Computed values

[PBE+D3(BJ)] ScBP2 [P-3m1]: electronic density of states near the Fermi level (within about 0.2 eV) = 0.466 states/eV per atom
[LDA] WVTe4, two-dimensional crystal, on the lattice of WMoTe4: electronic density of states near the Fermi level (within about 0.2 eV) = 0.687 states/eV per atom
[PBEsol] Sr2TiBiO6 [Fm-3m]: electronic density of states near the Fermi level (within about 0.2 eV) = 0.198 states/eV per atom
[PBE] tetragonal WSi2 [I4/mmm], -1.6% biaxial strain in the (001) plane: electronic density of states near the Fermi level (within about 0.2 eV) = 0.098 states/eV per atom, strain energy per atom = 11.48 meV per atom, average of the two in-plane principal stresses (tension taken as positive) = -8.594 GPa
[PBE+D3(BJ)] 1T-TiSe2 [P-3m1]: electronic density of states near the Fermi level (within about 0.2 eV) = 0.313 states/eV per atom, mean magnitude of the group velocity on the Fermi surface = 4.198 10⁵ m/s, direction-averaged Drude plasma frequency = 2.822 eV, unscreened plasma energy in the basal plane = 3.097 eV, free-carrier plasma energy in the c direction = 2.173 eV, ρ0λ averaged over transport directions = 30.18 10⁻¹⁶ Ω m² [measured: plasma energy 0.992 eV (single crystal, in the basal plane, 300 K, Drude-Lorentz fit to infrared reflectance)]
[LAK] RuCu2Al [F-43m]: electronic density of states near the Fermi level (within about 0.2 eV) = 0.372 states/eV per atom, mean magnitude of the group velocity on the Fermi surface = 4.978 10⁵ m/s
[optB88-vdW] NbP [P-6m2], -2.25% biaxial strain in the (10-10) plane, other dimensions held: electronic density of states near the Fermi level (within about 0.2 eV) = 0.349 states/eV per atom, mean magnitude of the group velocity on the Fermi surface = 3.185 10⁵ m/s, strain energy per atom = 24.58 meV per atom, average of the two in-plane principal stresses (tension taken as positive) = -11.26 GPa
[PBEsol] GdLaSi4 [I-4m2]: electronic density of states near the Fermi level (within about 0.2 eV) = 0.579 states/eV per atom, spin polarization P close to the Fermi level = -10.38 %, largest local spin magnetic moment μ_spin = 6.736 μB